Ba₄Te₃ in R3̄m / rev-vdW-DF2 / formation energy: -1.51 eV per atom
Ba2PbMoO6 in Cmc21 / DFT-HSE06 / theoretical direct gap E_g^dir: 2.95 eV
MgB₂N₂ in R3̄m / DFT-HSE06 / theoretical band gap E_g: 3.03 eV
Sc₂Zr₁₀Ga₄C₇I in R3̄m / DFT-r2SCAN / shear modulus: 95 GPa / E-modulus: 230 GPa
TiVSb₄(100) in P2/m / DFT-r2SCAN / surface energy: 0.71 J/m2
rhombohedral perovskite LaCuO₃ / r²SCAN+U / theoretical band gap E_g: 0.69 eV
Na6Ba3Zr26N39 in P3 / DFT-r2SCAN / formation energy: -1.62 eV per atom
RbAsS₆ in P2₁/m / r²SCAN+rVV10 / shear modulus: 6 GPa / E-modulus: 15 GPa
ScZr₂N₂ in R3̄m / r²SCAN+rVV10 (remark: the magnetic order is undecided) / net magnetization: 0.09 μ_B/atom
Ba₄Bi₂RhIrO₁₀ in P1̄ / DFT-r2SCAN / crystallographic density D_x: 7.98 g/cm3 / energy relative to competing phases: 77 meV/atom / cohesive energy: 4.90 eV per atom
Y2Pt4GaPb in P-3m1, (01-12) surface / DFT-PBEsol / surface energy: 1.18 J/m2
PbBi₂O₄ in Pcc2 / optB86b-vdW / energy per unit area required to peel a layer from the bulk: 20.8 meV/Å²
K₃GaWN₄ in Pnna / DFT-PBEsol / average volume per atom: 18.4 A^3/atom
Si2ON2 in Cmc21 / DFT-r2SCAN / crystallographic density D_x: 2.80 g/cm3 / energy relative to competing phases: -26 meV/atom / cohesive energy: 6.18 eV per atom; vs experiment: density = 2.84 g/cm³ (sinoite, calculated density)
Nb₅WOs₂(022̄1) in R3̄m / DFT-r2SCAN / E_vac − E_F: 3.81 eV
La₇Mn₇TaO₂₄ in R3 / DFT-HSE06 (remark: the magnetic order is undecided) / max. atomic moment: 3.30 μB / μ_0M: 0.66 T
GaSCl in P3̄m1 / DFT-HSE06 / theoretical band gap E_g: 3.62 eV
NaGa₂Hf₂N₅ in P6₃mc / DFT-r2SCAN / net magnetization: 0.00 μ_B/atom
Cs₈(NO₂)(N₃)₇(101) in Pmm2 / DFT-r2SCAN / surface energy: 0.15 J/m2
Cu2NiIn in Cmcm, (010) surface, no spin / DFT-r2SCAN / surface energy: 1.30 J/m2
beta-ZnP2 in P21/c, no spin / DFT-r2SCAN / average volume per atom: 19.6 A^3/atom; vs experiment: ZnP2 (P41212): volume = 19.99 Å³/atom (diffraction)
SrNb₈O₁₄ in Pbam / DFT-r2SCAN / theoretical direct gap E_g^dir: 0.43 eV
C₂O₅F₂ in P4₁2₁2 / r²SCAN+rVV10 / net magnetization: 0.00 μ_B/atom
Zn15Co16TiS32 in P-4 / DFT-r2SCAN / crystallographic density D_x: 4.11 g/cm3 / energy relative to competing phases: 38 meV/atom / cohesive energy: 3.81 eV per atom
Ba₅In₄Se₃ in I4/mmm / DFT-r2SCAN / net magnetization: 0.00 μ_B/atom
Ba₂Sc₈Ir₅Pd₃ in I4/mmm / DFT-PBEsol / crystallographic density D_x: 8.74 g/cm3 / energy relative to competing phases: 60 meV/atom / DOS at E_F: 0.52 per eV per atom
BaLa₂ZnSe₅ in I4/mcm / r²SCAN+rVV10 / theoretical band gap E_g: 1.29 eV
RbGa₃O₅ in Pbcm / DFT-r2SCAN / net magnetization: 0.00 μ_B/atom
NaLi₃Mg₄Sb₄ in P4̄3m / r²SCAN+rVV10 / formation energy: -0.65 eV per atom
GeNF in P-3m1 / DFT-r2SCAN / high-frequency dielectric constant ε_∞ (r2SCAN): 3.34
CsLiSe in P4/nmm / r²SCAN+rVV10 / net magnetization: 0.00 μ_B/atom
ScHfN₂ in P3̄m1 / DFT-r2SCAN / bulk elastic modulus: 221 GPa